Simulation summary

| Crystal | Symmetry | System | Theory | Remark | Result | experimental value |
|---|---|---|---|---|---|---|
| Mo2GaC | R3m, No. 160 | - | GGA-PBEsol | - | lowest zone-centre optic mode frequency (negative when imaginary) 117.8 cm⁻¹; ρ_ph(300 K) in the ab plane 13.63 μΩ cm; c-axis electron-phonon resistivity at room temperature 39.41 μΩ cm; EPC constant λ 0.425; electron mean free path (EMFP) at room temperature 6.633 nm | - |
| tetragonal BaTiO3 | P4mm, No. 99 | - | MACE-MPA-0 (machine-learned potential) | - | mean atomic volume 13.4 Å^3/atom | volume = 12.81 Å³/atom (298 K, diffraction) |
| CuBO2 | C2/m, No. 12 | - | HSE | - | computed lowest direct band-gap energy E_dir 3.685 eV | - |
| Mn2Pt3Cu | P4/mmm | - | PBEsol+DMFT | - | largest lasting magnetic moment of any d shell in the paramagnetic regime 3.757 Bohr magnetons; largest equal-time local magnetic moment of any d shell 3.889 Bohr magnetons | - |
| VCuPd2 | I-4m2, No. 119 | - | HSE | - | lowest zone-centre optic mode frequency (negative when imaginary) 149.9 cm⁻¹ | - |
| GeSb2STe3 | R3m, No. 160 | - | DFT-LDA | doubtful: it includes the strain energy of another functional's geometry | formation energy -0.16 eV/atom | - |
| MgCdZn5Se7 | R3m, No. 160 | - | r2SCAN+D3(BJ) | - | m_e* 0.14 m_0 | - |
| TaWGeSi3 | P4mm | +1.6% biaxial strain in the (100) plane | GGA-PBEsol | - | lowest zone-centre optic mode frequency (negative when imaginary) 131.0 cm⁻¹ | - |
| InGaSTe | P-3m1, No. 164 | -1.5% equibiaxial strain in (0001) | r2SCAN+D3(BJ) | - | lattice constant a 3.892 Å; lattice constant c 16.80 Å; crystallographic density D_x 5.190 g/cm^3; average nearest-neighbour interatomic distance 2.557 Å; shortest center-to-vertex distance in the In coordination polyhedron 2.606 Å; longest In bond length in the first coordination shell 2.760 Å | - |
| Ga3AlSb3N | Pmm2 | - | PET-OMat-S (machine-learned potential) | - | isotropic shear modulus μ (Hill approximation) 32.28 GPa; modulus of elasticity (Hill average) 81.25 GPa; Poisson's ratio (Voigt–Reuss–Hill average) 0.258; polycrystalline longitudinal elastic wave velocity v_l 4.295 km s⁻¹; polycrystalline transverse sound velocity 2.451 km s⁻¹; Debye temperature Θ_D from the average sound velocity 282.1 K | - |
| PdGa5 | P-62m, No. 189 | - | HSE03 | doubtful | DOS near E_F (about ±0.2 eV) 0.310 states/eV per atom | - |
| W6SiAs | Pm-3, No. 200 | - | PET-MAD-S 1.6 (machine-learned potential) | - | lowest zone-centre optic mode frequency (negative when imaginary) 97.53 cm⁻¹ | - |
| Cs2AuScH6 | Cm | - | rev-vdW-DF2 | - | computed energy band gap 2.19 eV | - |
| RbK2InCl4 | P2/m | - | GGA-PBEsol | - | m_e* 0.65 m_0 | - |
| Li2YScSe2S2 | P2/m, No. 10 | - | PET-OMat-S (machine-learned potential) | - | compression modulus 46 GPa | - |
| SnIn4Te7 | P-3m1, No. 164 | - | DFT-LDA | - | second-order elastic constant C33 44.00 GPa; second-order elastic constant C44 12.63 GPa; Poisson's ratio (Voigt–Reuss–Hill average) 0.335 | - |
| ordered Mg0.5Cd0.5Se | Cm, No. 8 | - | r²SCAN | - | highest zone-center phonon frequency of the computed cell 292.9 cm⁻¹; mixing enthalpy with respect to F-43m CdSe and F-43m MgSe 1.216 meV per atom | - |
| ZrAl2 | P6/mmm, No. 191 | - | r²SCAN | without LO-TO splitting | ω_max(Γ) 414 cm⁻¹ | - |
| GaAlB2Sb4 | Pmm2, No. 25 | +2% equibiaxial strain in (001) | r²SCAN | - | lowest zone-centre optic mode frequency (negative when imaginary) 71.25 cm⁻¹ | - |
| Mg2SiO4 | Imma, No. 74 | - | SCAN0 | - | computed lowest direct band-gap energy E_dir 7.084 eV | Mg2SiO4 (forsterite, Pnma): band gap = 8.8 eV (298 K, approximate value) |
| Bi2Te3-type In2Te3 | R-3m | +4.5% uniaxial strain along [11-20], other dimensions held | r2SCAN+D3(BJ) | without LO-TO splitting | ω_max(Γ) 150 cm⁻¹ | - |
| SrIn4Bi2 | C2/m, No. 12 | - | r²SCAN | - | compression modulus 31 GPa | - |
| Hf4NiAl | I422, No. 97 | - | HSE | - | formation energy -0.23 eV/atom | - |
| Ir2CdGa | P4/mmm, No. 123 | - | HSE | - | compression modulus 205 GPa | - |